1. Mn3 Ni8 Pt1 (space group P4/mmm), +3.6% biaxial strain in the (001) plane: PBE density of states within about 0.4 eV of the Fermi level 1.046 states/eV per atom, spin polarisation near the Fermi level -7.91 %, largest spin moment on one atom 3.463 μB, energy relative to the unstrained cell 19.21 meV/atom, mean in-plane stress, positive in tension 6.643 GPa
2. Nb3 O8 Ru1 (space group Immm): LDA density of states within about 0.4 eV of the Fermi level 0.270 states/eV per atom, shear modulus (Hill average) 94.25 GPa, Young's modulus (Hill average) 253.2 GPa, Poisson's ratio (Hill average) 0.343, longitudinal speed of sound in a polycrystal 7.914 km/s, transverse speed of sound in a polycrystal 3.868 km/s
3. klockmannite CuSe (space group P6_3/mmc): SCAN density of states within about 0.4 eV of the Fermi level 0.324 states/eV per atom
4. Mo1 O6 Se1 (space group Pmn2_1): rev-vdW-DF2 (remark: doubtful) density of states within about 0.4 eV of the Fermi level 0.180 states/eV per atom
5. Fe1 Pt1 (space group R-3m): PBEsol (remark: not the ground state) density of states within about 0.4 eV of the Fermi level 1.131 states/eV per atom, largest spin moment on one atom 2.465 μB; vs experimental value: Fe1 Pt1 (P4/mmm): ordered moment = 2.8 μB (for Fe)
6. S6 Sn1 Ta3 (space group P6_3/mcm), -3% biaxial strain in the (0001) plane, other dimensions held: revPBE density of states within about 0.4 eV of the Fermi level 0.271 states/eV per atom
7. As8 C4 Ge1 Si1 (space group P-43m): PBEsol+D3(BJ) density of states within about 0.4 eV of the Fermi level 0.821 states/eV per atom
8. Hf1 Si4 Ti3 (space group Pmn2_1): PBEsol (remark: doubtful: the average over energy may be far from the value at the Fermi level itself, and can even change the other way) density of states within about 0.4 eV of the Fermi level 0.358 states/eV per atom
9. C5 Ge1 Si6 (space group Cm), at 12 GPa: revTPSS density of states within about 0.4 eV of the Fermi level 0.089 states/eV per atom
10. Nb1 S1 Se1 (space group P-3m1), P-3m1 order with 15% unlike pairs: PBE (remark: doubtful) density of states within about 0.4 eV of the Fermi level 0.694 states/eV per atom
11. Ge6 Mn3 Nb3 Y1 (space group P6mm): r2SCAN density of states within about 0.4 eV of the Fermi level 0.530 states/eV per atom, spin polarisation near the Fermi level -28.27 %, largest spin moment on one atom 3.568 μB
12. Co1 Ni4 Si10 (space group I4/mmm), +1% biaxial strain in the (001) plane, other dimensions held: PBE density of states within about 0.4 eV of the Fermi level 0.260 states/eV per atom, energy relative to the unstrained cell 2.489 meV/atom, mean in-plane stress, positive in tension 3.103 GPa
13. O4 Ta1 Ti1 (space group P-42_1m), -2.25% biaxial strain in the (001) plane, other dimensions held: AM05 density of states within about 0.4 eV of the Fermi level 0.546 states/eV per atom, spin polarisation near the Fermi level 32.58 %, largest spin moment on one atom 0.515 μB, energy relative to the unstrained cell 19.85 meV/atom, mean in-plane stress, positive in tension -12.74 GPa
14. C5 Ge2 Si5 (space group Cm), at 16 GPa: PBE (remark: doubtful: the cell isn't fully relaxed) density of states within about 0.4 eV of the Fermi level 0.276 states/eV per atom
15. C4 Si3 W1 (space group P3m1), +2.25% biaxial strain in the (0001) plane: LDA density of states within about 0.4 eV of the Fermi level 0.192 states/eV per atom
16. Al10 Ba10 Bi1 In1 (space group Pmm2): r2SCAN+SOC density of states within about 0.4 eV of the Fermi level 0.453 states/eV per atom
17. Co1 Cu5 Sn6 (space group P-3m1), +2% uniaxial strain along [1-100], other dimensions held: r2SCAN+rVV10 density of states within about 0.4 eV of the Fermi level 0.440 states/eV per atom
18. As3 Ga3 N4 Sb2 (space group P3m1): LDA density of states within about 0.4 eV of the Fermi level 0.333 states/eV per atom
19. Mo2 Te8 V1 W1 (space group Pm), +1% biaxial strain in the (001) plane, other dimensions held: PBE+D3(BJ) density of states within about 0.4 eV of the Fermi level 0.375 states/eV per atom, energy relative to the unstrained cell 2.713 meV/atom, mean in-plane stress, positive in tension 1.784 GPa
20. Ru2Si (space group Pnma): r2SCAN density of states within about 0.4 eV of the Fermi level 0.719 states/eV per atom
21. B5 In1 P6 (space group Amm2): PBE+D3(BJ) density of states within about 0.4 eV of the Fermi level 0.093 states/eV per atom
22. Al10 Nb1 W1 (space group P312), -2% uniaxial strain along [0001]: PBEsol (remark: doubtful) density of states within about 0.4 eV of the Fermi level 0.298 states/eV per atom
23. Cu1 Mn1 P1 (space group Pnma), on the lattice of MnNiP: optB86b-vdW density of states within about 0.4 eV of the Fermi level 0.516 states/eV per atom, spin polarisation near the Fermi level -31.64 %, largest spin moment on one atom 1.104 μB
24. TaMo2SnSe3S5 (space group P3m1): PBE density of states within about 0.4 eV of the Fermi level 0.329 states/eV per atom
25. Ni1 Pd4 Pt3 Si8 (space group Pm): WC density of states within about 0.4 eV of the Fermi level 0.255 states/eV per atom
26. Nb3VO8 (space group Cmmm): LAK density of states within about 0.4 eV of the Fermi level 0.239 states/eV per atom, spin polarisation near the Fermi level 71.80 %, largest spin moment on one atom 2.219 μB
27. CdI2-type FeI2, -4.5% biaxial strain in the (0001) plane: LDA density of states within about 0.4 eV of the Fermi level 1.200 states/eV per atom, largest spin moment on one atom 3.200 μB; vs experimental value: unstrained FeI2 (P-3m1): ordered moment = 3.7 μB (for Fe)
28. C3 N3 Nb1 Ti5 (space group Cm), -2.4% uniaxial strain along [100], other dimensions held: PBEsol density of states within about 0.4 eV of the Fermi level 0.324 states/eV per atom, energy relative to the unstrained cell 10.05 meV/atom, uniaxial stress, positive in tension -13.50 GPa
29. Mo1 Re1 S2 Te2 (space group Imm2), +2% biaxial strain in the (010) plane: r2SCAN density of states within about 0.4 eV of the Fermi level 0.401 states/eV per atom, energy relative to the unstrained cell 6.907 meV/atom, mean in-plane stress, positive in tension 2.308 GPa
30. NiIn2S4 thiospinel, -2.25% uniaxial strain along [111]: PBEsol density of states within about 0.4 eV of the Fermi level 0.665 states/eV per atom, spin polarisation near the Fermi level -23.49 %, largest spin moment on one atom 0.673 μB, energy relative to the unstrained cell 2.766 meV/atom, uniaxial stress, positive in tension -1.961 GPa
31. S3 Se5 Ta3 W1 (space group Pm): vdW-DF density of states within about 0.4 eV of the Fermi level 0.506 states/eV per atom
32. Al1 Ga1 Ti2 (space group Pmm2): LDA density of states within about 0.4 eV of the Fermi level 0.787 states/eV per atom